Computed values

DFT-r2SCAN run on Co6Al3Ga5 (Pm) finished: mean distance from Ga to its 11 nearest neighbours = 2.600 Å, mean distance from Al to its 11 nearest neighbours = 2.612 Å
revTPSS run on RhAsS (Pca21) finished: calculated smallest direct gap = 1.634 eV
DFT-r2SCAN run on Rb2KCoH6 (Fm-3m), neutral H monovacancy (VH), 40-atom host supercell, chemical potentials taken from the elemental phases finished: formation energy = 1.16 eV
HSE06@PBE run on AlGa2N3 (Cmc21), (100) face, film thickness 9.5 Å finished: calculated band gap = 3.51 eV [measured: AlGa2N3 (alloy, P63mc): band gap 4.09 eV (film, photoluminescence peak)]
DFT-r2SCAN run on In8Al2As8BiSb (Pm) finished: energy of mixing from In4AlAs4Sb and In4AlAs4Bi in the R3m structure = 0.807 meV/atom
HSE03 run on PdSe6I2 (P-1), sheet, 2L finished: electron affinity = 4.42 eV
OFR2 run on TaMn2Si (Fm-3m) (remark: doubtful: it includes the strain energy of another functional's geometry) finished: formation energy = -0.41 eV per atom
r2SCAN+rVV10 run on FeAlF6 (P-31c), neutral interstitial Al (Al_i), 48-atom host supercell, chemical potentials taken from the elemental phases (remark: doubtful: it includes the strain energy of another functional's geometry) finished: formation energy = -4.17 eV
DFT-PBEsol run on CuGa2AsSe2 (Cmc21), (010) face, film thickness 6.8 Å finished: electron affinity = 4.19 eV
DFT-HSE06 run on MgMoN2 (P63/mmc), Mn substituting for Mg, 5.56% Mn finished: calculated widest gap near the Fermi level = 1.187 eV, calculated gap between filled and empty levels = 1.187 eV, net spin moment of the cell = 5 μB, largest spin moment on one atom = 4.242 μB
rev-vdW-DF2 run on NbW4Mo2 (Fmm2), (010) face, film thickness 8.9 Å finished: work function = 4.89 eV
DFT-r2SCAN run on Mg2FeCu7In2 (Cmm2), near pair finished: density of states within about 0.4 eV of the Fermi level = 0.446 states/eV per atom, spin polarisation near the Fermi level = -13.81 %, net spin moment of the cell = 5.815 μB, largest spin moment on one atom = 2.971 μB
r2SCAN+SOC run on orthorhombic SrCuO2 finished: density of states within about 0.4 eV of the Fermi level = 0.166 states/eV per atom
DFT-r2SCAN run on Hf2NbVN4 (Cm), (010) face, film thickness 6.2 Å finished: surface energy = 2.68 J/m²
DFT-PBEsol run on Hf4SbAs2P (P-6m2), (11-20) face, film thickness 9.4 Å finished: density of states within about 0.2 eV of the Fermi level = 0.545 states/eV per atom
DFT-HSE06 run on CdSnGe2O6 (C2/c), (001) face, film thickness 10.5 Å finished: calculated smallest direct gap = 2.697 eV